Simulation summary

LaBi3Fe4O12 (Pm) by r2SCAN+U => largest atomic moment 3.78 μB, magnetisation 0.00 T, lead of parallel spins over the best other order -166 meV per magnetic atom
SrRh6As4 (I4/mmm) by the RPA on formation and cohesion (on PBEsol's orbitals) (remark: from grey As) => formation energy by the RPA -0.62 eV per atom
La3Au4Ge4 (Immm), no spin by DFT-PBE => theoretical band gap 0.00 eV
KAgSe (P4/nmm) by DFT-PBE => volume 26.9 Å³/atom; vs experimental value: volume = 25.84 Å³/atom (diffraction)
Cs2PbSnTe4 (I-42m) by the RPA on the volume (on PBEsol's orbitals) => volume by the RPA 40.82 Å³ per atom
LiPbF3 (Pm-3m) by r2SCAN, under hydrostatic pressure => bulk modulus under hydrostatic pressure 92 GPa
TaVO5 (P4/n) by DFT (r2SCAN) => density 5.70 g/cm³, energy above competing phases 26 meV/atom, cohesive energy 6.64 eV/atom
rhodium vanadate (P2/c) by DFT (r2SCAN) => energy of formation -1.83 eV/atom
Fe3AlO6 (R-3) by DFT (r2SCAN) => volume 9.7 Å³/atom
LuPaPt2 (Pmc21) by DFT (r2SCAN) => energy of formation -1.22 eV/atom
hexagonal lanthanum oxysulfide by hybrid DFT (HSE06) => theoretical band gap 4.11 eV
Re4B (P63/mmc), no spin by DFT (r2SCAN) => energy of formation 0.06 eV/atom